First-principles data

According to DFT (PBEsol), Rh$_7$V (space group P-6m2) (remark: without LO-TO splitting) has a highest zone-center phonon of 264 cm⁻¹.

In experiments on TaO2 (P42/mnm), the band gap is 0.3 eV (film, spectroscopic ellipsometry). According to HSEsol, tantalum dioxide (space group I4$_1$/a) (+3% shear deformation between [110] and [001]) (remark: doubtful: the k-points may have missed a band edge, or a crossing of bands) has a computed band gap of 1.27 eV.

According to PBEsol+DMFT, As$_3$Ir$_4$MnNd$_2$ (space group P-4m2) has a largest lasting moment of a d shell in the paramagnet of 2.982 μB and a largest instantaneous moment of a d shell of 3.268 μB.

According to hybrid DFT (HSE06), La$_3$RuSn (space group Pm-3m) has a volume of 32.0 Å³ per atom.

At the DFT (PBEsol) level, Fe2Ni3Cu (space group P4/mmm) (+0.75% biaxial strain in the (110) plane) shows a density of states within about 0.2 eV of the Fermi level of 0.750 states/eV per atom, a spin polarisation near the Fermi level of -39.71 %, a largest spin moment on one atom of 2.523 μB, an energy relative to the unstrained cell of 0.799 meV/atom and a mean in-plane stress, positive in tension of 1.546 GPa.

At the DFT (PBEsol) level, Mn5Al3 (space group I4/mcm) shows a lowest optical phonon at the zone centre (negative if imaginary) of -84.81 cm⁻¹.

At the SevenNet-l3i5 (machine-learned potential) level, SrPdF6 (space group R-3) shows an elastic constant C44 of 17.33 GPa, a Poisson's ratio (Hill average) of 0.308, a longitudinal speed of sound in a polycrystal of 2.924 km/s, a transverse speed of sound in a polycrystal of 1.540 km/s and an elastic Debye temperature of 203.3 K.

According to DFT-LDA, CoNi$_2$ (space group C2/m) has a density of states within about 0.2 eV of the Fermi level of 1.095 states/eV per atom, a spin polarisation near the Fermi level of -70.34 % and a largest spin moment on one atom of 1.603 μB.